We ran PBEsol on Gd4NiCr2TiO12 in P-1 and found that its ΔE_f is -2.87 eV/atom.
When Ba2Ge in Fm-3m is calculated with HSE06, the calculated VBM–CBM gap is 0.35 eV.
We ran AFQMC on cohesion (with the RPA's size correction) on α-cristobalite GeO2 in P41212 and found that its E_coh (AFQMC) is 4.97 eV/atom and its relative correlation contribution to the cohesive energy is 40 %. In experiments on GeO2 (phase not stated), the cohesive energy is 5.01 eV per atom (heats of formation).
When Zr2SiN4 in Cmce is calculated with r2SCAN, the calculated density is 5.20 g/cm3, the formation energy with respect to competing phases is 0 meV atom⁻¹ and the crystal binding energy relative to isolated atoms is 6.66 eV/atom.
When lithium pertechnetate in Cmcm is calculated with r2SCAN, the calculated density is 3.58 g/cm3, the formation energy with respect to competing phases is 6 meV atom⁻¹ and the crystal binding energy relative to isolated atoms is 4.99 eV/atom.
We ran r2SCAN on GaN5Si3 in P21 and found that its volume per atom is 10.8 A^3/atom.
When Sc2SbTe5 in P3m1 is calculated with r2SCAN+rVV10, the calculated VBM–CBM gap is 0.00 eV.
We ran r2SCAN on HfMoN in P4/nmm and found that its calculated density is 12.15 g/cm3, its formation energy with respect to competing phases is 35 meV atom⁻¹, its crystal binding energy relative to isolated atoms is 6.87 eV/atom and its Fermi-level density of states is 0.35 per eV per atom.
We ran r2SCAN on Co3Cu5 in P4/mmm and found that its ΔE_f is 0.04 eV/atom.
We ran r2SCAN on Cs2NiO3 in Cmce and found that its B_0 is 31 GPa.
When magnesium nitride in P63/mmc (no spin) is calculated with r2SCAN, the ΔE_f is -0.85 eV/atom. When Mg3N2 (Ia-3) is measured, the formation enthalpy is -460 kJ/mol (298 K).
We ran r2SCAN+U+rVV10 on BiFe3O6 in Pc and found that its calculated density is 7.02 g/cm3 and its formation energy with respect to competing phases is 32 meV atom⁻¹.
We ran r2SCAN on a (101) slab of AlLiPt2 in I4/mmm and found that its vacuum work function is 3.48 eV.
We ran r2SCAN+DMFT at 600 K with a fixed double counting, paramagnetic on Ga3MnTi4 in P4/mmm (double counting: fixed, bands: r2scan, kelvin: 600) and found that its DMFT gap in the paramagnetic phase is 0.0 eV.
We ran r2SCAN+rVV10 on ErHOSe in Pnma and found that its ΔE_f is -2.24 eV/atom.
When potassium metaphosphate in Pbcm (no spin) is calculated with r2SCAN0, the ΔE_f is -2.47 eV/atom. In the lab, KPO3 (monoclinic, P21/c) shows a formation enthalpy of -1246 kJ/mol, or -2.583 eV/atom.
When L12 Fe3Pd in Pm-3m is calculated with r2SCAN, the maximum on-site magnetic moment is 3.09 μB, the saturation magnetization is 2.06 T, the absolute spin polarisation at the Fermi level is 70 % and the E(lowest non-FM order) − E(FM) is 126 meV per magnetic atom.
We ran r2SCAN on KNbO6SrV in I4122 and found that its calculated density is 5.02 g/cm3, its formation energy with respect to competing phases is 42 meV atom⁻¹, its crystal binding energy relative to isolated atoms is 5.96 eV/atom and its Fermi-level density of states is 0.09 per eV per atom.
When InMgSr in Pnma (no spin) is calculated with r2SCAN, the ΔE_f is -0.42 eV/atom.
When cupric chloride in I41/a is calculated with r2SCAN, the total magnetic moment per atom is 0.33 μB/atom.
We ran HSE06 on B8 manganese monoxide and found that its calculated VBM–CBM gap is 3.13 eV. Experimentally, MnO (manganosite, Fm-3m) has a band gap of 3.6 eV.
We ran r2SCAN on BaO5Sn2 in Pbam and found that its volume per atom is 15.0 A^3/atom.
We ran r2SCAN on BY3 in P-31m and found that its ΔE_f is -0.20 eV/atom.
When Zn2Ga2AlAs3S2 in R3m is calculated with HSE06, the ΔE_f is -0.67 eV/atom.
When O6PbSr2Ti in P21/c is calculated with r2SCAN, the G is 77 GPa and the E is 198 GPa.
We ran r2SCAN on RbBC8 in P-62m and found that its volume per atom is 14.1 A^3/atom.
We ran r2SCAN on CaFeIn in P2/m and found that its ΔE_f is -0.33 eV/atom.
We ran r2SCAN+U on BGeMnO5 in P21/c and found that its calculated density is 4.94 g/cm3 and its formation energy with respect to competing phases is 52 meV atom⁻¹.
When Bi2CaFr2Sr in Pmc21 is calculated with r2SCAN+rVV10, the ΔE_f is -0.84 eV/atom.
When BiIn3Te6 in P1 is calculated with r2SCAN+rVV10, the volume per atom is 35.6 A^3/atom.
We ran r2SCAN+rVV10 on AlBiSi2 in P1 and found that its calculated density is 5.19 g/cm3, its formation energy with respect to competing phases is 81 meV atom⁻¹, its crystal binding energy relative to isolated atoms is 3.90 eV/atom and its Fermi-level density of states is 0.17 per eV per atom.
We ran r2SCAN, harmonic on CaC2 in P2 and found that its lowest optical phonon frequency ω_opt(Γ) in r2SCAN (< 0 if imaginary) is 112 cm-1, its r2SCAN maximum zone-center phonon frequency without the nonanalytic correction is 1876 cm-1, its r2SCAN frequency of the softest cell-doubling mode (imaginary shown as negative) is 37 cm-1, its softest unstable phonon frequency calculated with the r2SCAN functional (negative, or 0 if there is none) is 0 cm-1, its maximum phonon energy ħω_max (r²SCAN) is 1949 cm-1 and its ⟨ω_ph⟩ (r2SCAN) is 495 cm-1. In experiments on CaC2 (I4/mmm), the highest zone-centre phonon is 1864 cm⁻¹ (powder, Raman at room temperature).